DFT results

We ran HSE06 hybrid DFT on Si_Al in alpha-LiAlSi2O6 and found that its transition level (+/-) above Ev is 6.09 eV and its transition level (+/-) below Ec is 1.45 eV. When Ge_As in RbMgAsI6 (space group P312) is calculated with r2SCAN+rVV10 with HSE06 band edges, the unpaired electron count at charge +1 is 0.00, the unpaired electron count at charge 0 is 1 and the unpaired electron count at charge -1 is 0.00. When V_Al in 3R-CuAlO2 is calculated with r2SCAN with HSE06 band edges (remark: further charges may be stable), the unpaired electron count at charge -1 is 2, the unpaired electron count at charge -2 is 1 and the unpaired electron count at charge -3 is 0.00. When interstitial N in BN (space group F-43m) (in the growth that favours it most) is calculated with r2SCAN with HSE06 band edges, the defect formation energy at the valence band maximum (q = +1) is 8.75 eV, the defect formation energy at the valence band maximum (q = 0) is 9.90 eV and the defect formation energy at the valence band maximum (q = -1) is 13.72 eV. When a (10-11) slab of FeRh4Si2 (space group R-3m) (top layer Rh, then Si, Rh and Fe) is calculated with r2SCAN meta-GGA, the outward displacement of the outermost Rh atoms relative to the slab centre is -0.06 Å. We ran r2SCAN with HSE06 band edges on Se_O in La4Si2O7Se3 (space group I41/amd) (8e site, x = 0, y = 0.25, z = 0.14, in the growth limit that most favours the defect) and found that its formation energy with the Fermi level at midgap is 1.67 eV. We ran r2SCAN meta-GGA on a (100) slab of CrCoSi (space group Pnma) (top layer Cr, then Co, from the bulk band edges) and found that its electron affinity (EA) is 3.67 eV. When Mg_Sc in BiScO4 (space group Cmmm) (chemical potentials set by the host's decomposition products) is calculated with r2SCAN with HSE06 band edges (remark: further charges may be stable), the formation energy with the Fermi level at midgap is 1.17 eV. We ran r2SCAN+U on a (001) slab of MgFeSn2O6 (space group P1) (top layer Fe, then 3 O and, on the other side, top layer Mg, then 3 O) and found that its mean E_surf is 0.81 J m⁻² and its directionally averaged mean tensile surface stress f is -2.2 N/m. We ran r2SCAN with HSE06 band edges on Mg_Ga in Cu2GaBS4 (space group I-4) and found that its acceptor ionization energy (0/-) is 0.12 eV and its acceptor level (0/-) below Ec is 2.96 eV. When a (100) slab of orthorhombic YTiO3 (top layer 2 O, then Y, from the bulk band edges) is calculated with r2SCAN meta-GGA, the electron affinity (EA) is 3.03 eV. When Cu as a dilute alloying solute in rock-salt ScSe (space group Fm-3m) is calculated with r2SCAN meta-GGA (remark: it replaces Se), the solution enthalpy at the solid solubility limit is 0.01 eV and the solute-induced volume change is 0.0 Å³ per solute atom. We ran r2SCAN with HSE06 band edges on Li_Mg in Mg2TaN3 (space group C2/m) (Wyck. 2d, x/a = 0, y/b = 0.5, z/c = 0.5) and found that its acceptor ionization energy (0/-) is 0.00 eV and its acceptor level (0/-) below Ec is 2.13 eV. When PdSeO3 (space group P21/m) is calculated with r2SCAN+rVV10, the mean atomic volume is 15.0 Å³/atom. As measured, it has a volume of 15.14 Å³/atom (193 K, diffraction). We ran r2SCAN meta-GGA on a (10-14) slab of DyNiP (space group P63/mmc) (top layer NiP, then 2 Dy) and found that its outward displacement of the outermost Ni atoms relative to the slab centre is -0.19 Å and its outward displacement of the outermost P atoms relative to the slab centre is -0.14 Å. We ran r2SCAN with HSE06 band edges on Li on Sr's site in SrNiF6 (space group R-3m) (in the growth that favours it most) and found that its defect formation energy at the valence band maximum (q = 0) is 4.00 eV and its defect formation energy at the valence band maximum (q = -1) is 4.26 eV.